According to DFT (LDA), TiZrPb2O6 [No. 123] has a volume of 12.9 Å³/atom. At the DFT (r2SCAN) level, TiSi3O8 [No. 12] shows a volume of 8.4 Å³/atom. According to rigid-ion Morse (force field), GeSi2O6 [No. 5] (-2% biaxial strain in the (001) plane) has a volume of 13.2 Å³/atom. At the DFT-PBE level, MnFe3 [C2/m] (at 2 GPa) (remark: doubtful) shows a volume of 11.0 Å³/atom. At the PBE+U level, AlMnNaF6 [No. 150] shows a volume of 12.5 Å³/atom. According to rev-vdW-DF2, Sn2OH2 [No. 12] (+1.5% biaxial strain in the (010) plane) has a volume of 17.4 Å³/atom. In the lab, Al2CdS4 (I-4) shows a volume of 22.82 Å³/atom (diffraction). According to PET-OMat-S (machine-learned potential), spinel Al2CdS4 [No. 227] has a volume of 19.9 Å³/atom. At the DFT-PBEsol level, Mo2HfN3 [No. 194] (+2% biaxial strain in the (11-20) plane) shows a volume of 10.6 Å³/atom. At the revTPSS level, AlTaCSi [R3m] shows a volume of 13.0 Å³/atom. In experiments on MgO (Fm-3m), the volume is 9.34 Å³/atom (300 K, diffraction). At the SevenNet-0 (machine-learned potential) level, B4 MgO shows a volume of 12.2 Å³/atom. According to GFN1-xTB (tight binding), Mo4S3Se5 [No. 6] (+1% uniaxial strain along [100]) (remark: doubtful: it relaxed to a cell whose proportions differ from the given one's by over 8%) has a volume of 19.5 Å³/atom. At the DFT-PBEsol level, Ag2TaNbO6 [R3] shows a volume of 12.0 Å³/atom. According to DFT-PBE, Ag6SiMoO8 [R3] has a volume of 15.8 Å³/atom. According to PBE+D3(BJ), PtW2VS8 [No. 156] (at 1 GPa) has a volume of 17.0 Å³/atom. Measurements on Sn (I41/amd) find a volume of 27.06 Å³/atom (298 K, diffraction). According to DFT-PBE, Sn [No. 194] has a volume of 36.8 Å³/atom. At the DFT-PBEsol level, Zn3SSe2 [No. 36] (-1.5% biaxial strain in the (100) plane) shows a volume of 20.9 Å³/atom.